DFT results

ordered AlP0.5As0.5 in No. 156, gallium replacing aluminum (site 3 of 6), 1/24 substitution | DFT (r2SCAN) | length of lattice vector a 3.935 Å | unit-cell parameter c 19.41 Å | ⟨dNN⟩ (dopant site, 4-fold coordination) 2.420 Å | relative change in mean atomic volume -0.032 %
PdPtSi2Ti2 in No. 31, gallium replacing silicon (next to 1 Pd, 3 Pt and 5 Ti), 1/8 substitution | DFT (r2SCAN) (remark: doubtful: it includes the strain energy of another functional's geometry) | substitution energy E_sub 0.78 eV
As2B6N3P in No. 157 | DFT (PBE) | formation energy 0.04 eV per atom
Al3Cu4Ru3 in No. 6 | DFT (r2SCAN) | formation energy -0.20 eV per atom
BiS3Sb in No. 8, ultrathin sheet, 1 ML | PBE+D3(BJ) | avg. NN distance rNN 2.554 Å | vertical height h between the lowest and highest atoms 6.614 Å | length of lattice vector a 3.831 Å | cell parameter along the b axis 14.13 Å
AlInN6Sc4(010) surface in No. 12, 9.4 Å thick | CHGNet 0.3.0 (machine-learned potential) | surface energy 1.25 J m-2
SnSi5C6 in Pm | DFT (PBE) | V/N 11.4 A^3/atom
NTa in No. 189 | DFT (PBEsol) | formation energy -1.37 eV per atom; vs expt.: NTa (phase not stated): formation enthalpy = -243.3 kJ/mol (298 K)
Al5GaTi6(001) surface in No. 12, 11.8 Å thick | DFT (PBEsol) | surface energy 1.84 J m-2
Co4NbTi in No. 216 | DFT (PBE) | length of lattice vector a 6.690 Å
AlAs3GaIn4P3 in No. 8 | B3LYP | calculated band gap Eg 1.37 eV
AlAs2Ga3P2 in No. 6 | DFT (r2SCAN) | calculated band gap Eg 1.69 eV
rammelsbergite (As2Ni) | DFT (PBE) | density of states within about 0.4 eV of the Fermi energy 0.356 states/eV per atom
Au3Pd2Sb2Si3 in No. 10 | PET-OMat-S (machine-learned potential) | V/N 19.0 A^3/atom
pyrochlore La2O7Ti2 in No. 227 | DFT (PBEsol) | V/N 12.7 A^3/atom; vs expt.: La2O7Ti2 (P21): volume = 12.65 Å³/atom (diffraction)
CoRh(10-10) surface in No. 194, 4.5 Å thick | MACE-MPA-0 (machine-learned potential) | surface energy 1.96 J m-2
Ag2CuIn in P3m1, (11-20) surface, 8.9 Å film | PET-OMAD-S (machine-learned potential) | surface energy 0.69 J m-2
zincblende HgSe(110) surface in No. 216, 8.8 Å thick | SevenNet-0 (machine-learned potential) | surface energy 0.07 J m-2
ordered Cd0.25Hg0.75Te in No. 215, arsenic replacing tellurium, 25% As-doped | DFT (PBE) | length of lattice vector a 6.511 Å | ⟨dNN⟩ (dopant site, 4-fold coordination) 2.636 Å | relative change in mean atomic volume -6.058 %
Ni3Pd2 in No. 12 | PET-OMat-S (machine-learned potential) | lowest q = 0 optical phonon frequency ν_opt (minus sign if imaginary) 104.5 1/cm
zinc-blende GaN in F-43m | PW91 | calculated band gap Eg 1.79 eV; vs expt.: band gap = 3.3 eV (zincblende, 0 K)
MgAl2 in Cmcm, (100) surface, 4.2 Å film | DFT (r2SCAN) | WF 3.91 eV
CGe3 in No. 156 | DFT (r2SCAN) (remark: doubtful: it includes the strain energy of another functional's geometry) | formation energy 0.58 eV per atom
MgPb2SSe2 in P-3m1, neutral H interstitial, 24-atom cell | DFT (r2SCAN) | maximum change in position of a host atom 0.253 Å